First-principles data

We ran r²SCAN on SrTe in P63/mmc (at 6 GPa) and found that its volume is 33.4 Å³ per atom.
When Sc2AsSe in P4/mmm, no. 123 is calculated with r²SCAN, the volume is 20.4 Å³ per atom.
When Hg2ZnSe3 in P3m1, no. 156 (P = 8 GPa) is calculated with HSE, the volume is 24.3 Å³ per atom.
When MgHg3Se4 in P-43m, no. 215 is calculated with r2SCAN+rVV10, the volume is 28.4 Å³ per atom.
When Na2TlInBr4 in P2/m, no. 10 ([100] axis strained uniaxially by -3%) is calculated with r²SCAN, the volume is 31.0 Å³ per atom.
We ran HSE on Mg2Hg2ZnS5 in R3m, no. 160 (-2.25% equibiaxial strain in (11-20)) and found that its volume is 22.9 Å³ per atom.
When alpha-V2O5 in Pmmn, no. 59 (-1.5% equibiaxial strain in (100)) is calculated with LDA (remark: doubtful: it relaxed to a cell whose proportions differ from the given one's by over 8%), the volume is 11.4 Å³ per atom. In the lab, unstrained V2O5 (Pmmn) shows a volume of 12.80 Å³/atom (292 K, diffraction).
We ran LDA on MoPt3 in Pm-3m (remark: doubtful) and found that its volume is 14.7 Å³ per atom.
When CaAlGaPo4 in I222, no. 23 is calculated with TM, the volume is 32.4 Å³ per atom.
We ran LDA on TiVMoCu in F-43m, no. 216 and found that its volume is 13.5 Å³ per atom.
We ran GGA-PBEsol on D022 VNi3 in I4/mmm, no. 139 and found that its volume is 10.8 Å³ per atom. Experimentally, it has a volume of 11.31 Å³/atom (diffraction).
We ran r2SCAN+D4 on Au2AlBSe4 in I-4, no. 82 and found that its volume is 21.3 Å³ per atom.
When BaCuSn2Ge in I4mm, no. 107 is calculated with GGA-PBEsol, the volume is 24.0 Å³ per atom.
When KNa2CaH5 in Immm, no. 71 is calculated with AM05, the volume is 17.4 Å³ per atom.
We ran r2SCAN+SOC on NbNi3 in Pmmn and found that its volume is 12.0 Å³ per atom. In experiments on it, the volume is 12.32 Å³/atom (diffraction).
We ran r2SCAN+D3(BJ)-ATM on RbLiZrF6 in P312 and found that its volume is 16.9 Å³ per atom.
We ran PET-OMat-S (machine-learned potential) on D03 Cu3Al and found that its volume is 12.4 Å³ per atom.
When BaMgC2O6 in R-3, no. 148 is calculated with BLYP, the volume is 13.2 Å³ per atom. Experimentally, BaMgC2O6 (R32) has a volume of 12.21 Å³/atom (diffraction).
When Hf2SnVO8 in Cmm2, no. 35 is calculated with GGA-PBEsol, the volume is 11.7 Å³ per atom.
We ran r²SCAN on PbZn3Se2Te2 in Amm2, no. 38 and found that its volume is 28.2 Å³ per atom.
We ran GGA-PBEsol on Y2ZnAl in Fm-3m, no. 225 and found that its volume is 22.4 Å³ per atom.
When MgPt2Ga in P4/mmm, no. 123 is calculated with OFR2, the volume is 14.7 Å³ per atom.
We ran rVV10 on TlSnSe3 in P-31m, no. 162 and found that its volume is 29.6 Å³ per atom.
When PtSiP2 in P-4m2, no. 115 is calculated with revTPSS, the volume is 18.1 Å³ per atom.